First-principles data

Task: estimate the LDA result for Sn2S3Se (R-3m).
Answer: lattice constant a 7.386 Å, lattice constant c 17.67 Å, density 4.923 g/cm³, mean distance to the nearest neighbour 2.580 Å and mean distance from Sn to its 6 nearest neighbours 2.590 Å

Q: What does GGA-PBEsol give for a neutral Au vacancy (next to 2 As and 1 P) in Sr4Au4AsPBi2 (Imm2) (24-atom cell, from the pure elements) (remark: doubtful)?
A: The formation energy is 0.75 eV.

Task: estimate the HSE result for the (001) surface of rock-salt ScN (Fm-3m) (18.0 Å film).
Answer: calculated smallest direct gap 0.863 eV
As measured, bulk ScN (rock-salt, Fm-3m) has a smallest direct gap of 2.1 eV.

Task: estimate the PBE+D3(BJ) result for PtAsBr (P3m1, No. 156).
Answer: lattice constant a 3.627 Å, lattice constant c 5.781 Å, density 8.822 g/cm³, mean distance to the nearest neighbour 2.556 Å and mean spacing of the layers 5.781 Å

Task: estimate the GGA-PBEsol result for ordered Ta₀.₅Nb₀.₅ (Pm3̄m, No. 221).
Answer: lattice constant a 3.276 Å, density 12.93 g/cm³, mean distance to the nearest neighbour 2.837 Å and shortest distance between two atoms 2.837 Å

Task: estimate the GGA-PBE result for Cu_{Ru}⁰ in RuCuAl₄ (R3̄m, No. 166) (24-atom cell).
Answer: mean outward shift of the defect site's first shell of neighbours 0.026 Å and largest shift of a host atom 0.036 Å

Task: estimate the GGA-PBE result for Va_{B}⁰ in hexagonal MgB₂ (24-atom cell).
Answer: density of states within about 0.4 eV of the Fermi level 0.193 states/eV per atom

Q: What does r²SCAN give for the (111) surface of Li3As (Pm-3m) (6.8 Å film) (remark: doubtful: it includes the strain energy of another functional's geometry)?
A: The surface energy is 0.42 J/m².

Task: estimate the GGA-PBEsol result for the (110) surface of TaMo (Pm-3m) (13.6 Å film).
Answer: mean distance to the nearest neighbour 2.729 Å, distance between the film's outermost nuclei 11.23 Å and shortest distance between two atoms 2.692 Å

Task: estimate the GGA-PBEsol result for a (001) slab of LiMgN (Pnma, No. 62) (10.0 Å film).
Answer: ionization potential 2.91 eV

Task: estimate the GGA-PBEsol result for ordered GaP₀.₅As₀.₅ (P3m1, No. 156).
Answer: calculated smallest direct gap 0.742 eV
In the lab, GaP0.5As0.5 (alloy, F-43m) shows a smallest direct gap of 2.04 eV (polycrystal, 1e+17 carriers per cm³, 300 K, electroreflectance).

Task: estimate the GGA-PBEsol result for TaMoC₂ (Imm2, No. 44).
Answer: bulk modulus 337 GPa

Q: What does GGA-PBE give for a (100) slab of Ta₅VC₆ (C2/m, No. 12) (6.6 Å film)?
A: The work function is 3.52 eV.

Q: What does GGA-PBE give for Va_{O}⁰ (3-fold site) in ordered Sn₀.₅Si₀.₅O₂ (Cmmm, No. 65) (24-atom cell) (remark: doubtful: the result may have an error that comes from the set-up or the analysis)?
A: The mean outward shift of the defect site's first shell of neighbours is 0.136 Å.

Q: What does WC give for LiF (Fm-3m)?
A: The calculated widest gap near the Fermi level is 9.169 eV and the calculated gap between filled and empty levels is 9.169 eV.
In experiments on it, the band gap is 13.7 eV (single crystal, direct).

Task: estimate the r²SCAN result for Zr2NiPtGe2 (P-4m2).
Answer: hole mass (harmonic mean over directions) 0.491 m_e

Task: estimate the r2SCAN+D3(BJ)-ATM result for Va_{Si}⁰ (site 1 of 2) in ordered Ge₀.₅Si₂.₅N₄ (I4̄, No. 82) (28-atom cell).
Answer: net spin moment of the cell 4 μB and largest spin moment on one atom 0.510 μB

Task: estimate the HSE06@PBE result for a 2D slab of WSSe (Cm, No. 8) (2 layers).
Answer: calculated band gap 1.91 eV
Experimentally, WSSe (P3m1) has an optical gap of 1.9 eV (film, 1 layer, 0 K, photoluminescence).

Q: What does PBEsol+D3 give for a (112̄0) slab of InAlO₃ (R3c, No. 161) (7.7 Å film)?
A: The ionization potential is 6.62 eV.

Q: What does GGA-PBE give for a neutral Sn-on-Ge antisite in SnGe (R-3m) (28-atom cell)?
A: The density of states within about 0.4 eV of the Fermi level is 0.081 states/eV per atom.

Task: estimate the r²SCAN result for NaZnAs (P4/nmm, No. 129).
Answer: volume 20.2 Å³ per atom

Task: estimate the TPSS result for Ti₅NbRu₆ (I4/mmm, No. 139).
Answer: density of states within about 0.4 eV of the Fermi level 0.480 states/eV per atom

Task: estimate the vdW-DF result for Hg_{Te}⁰ in ordered HgSe₀.₅Te₀.₅ (P3m1, No. 156) (36-atom cell, from the pure elements) (remark: doubtful: it includes the strain energy of another functional's geometry).
Answer: formation energy 2.07 eV

Task: estimate the HSE result for Sn₃S₂Se (P3̄m1, No. 164) (remark: doubtful: the k-points may have missed a band edge, or a crossing of bands).
Answer: calculated widest gap near the Fermi level 0.227 eV and calculated gap between filled and empty levels 0.227 eV

Task: estimate the GGA-PBE result for the (110) surface of Heusler ScCu2In (Fm-3m) (8.9 Å film).
Answer: density of states within about 0.2 eV of the Fermi level 0.584 states/eV per atom

Q: What does optB88-vdW give for Cl substituting for Se (next to 3 Mo) in TaMoSe4 (P-6m2) (1 in 16) (remark: doubtful: it includes the strain energy of another functional's geometry)?
A: The substitution energy is 0.11 eV.

Task: estimate the GGA-PBEsol result for a (110) slab of fcc Ti (11.5 Å film).
Answer: density of states within about 0.2 eV of the Fermi level 1.573 states/eV per atom

Q: What does r²SCAN give for a neutral Zn vacancy in CdZnO2 (P-4m2) (32-atom cell)?
A: The largest spin moment on one atom is 0.228 μB.

Q: What does revPBE+D3(BJ) give for BiSb3STe5 (Cm) (remark: doubtful: the gap is so narrow that the bands may be crossed or inverted)?
A: The calculated band gap is 0.02 eV.

Q: What does GGA-PBEsol give for the (11-20) surface of In2NAs (P3m1) (5.8 Å film)?
A: The calculated smallest direct gap is 0.617 eV.

Task: estimate the GGA-PBEsol result for F_{O} (site 2 of 4) in BaSrTi₂O₆ (Amm2, No. 38) (8.33% F) (remark: doubtful).
Answer: net spin moment of the cell 0.249 μB and largest spin moment on one atom 0.053 μB

Q: What does GFN1-xTB (tight binding) give for B6P5N (P31m)?
A: The Vickers hardness (empirical estimate) is 23.54 GPa, the longitudinal speed of sound in a polycrystal is 11.47 km/s, the transverse speed of sound in a polycrystal is 7.207 km/s and the elastic Debye temperature is 1069 K.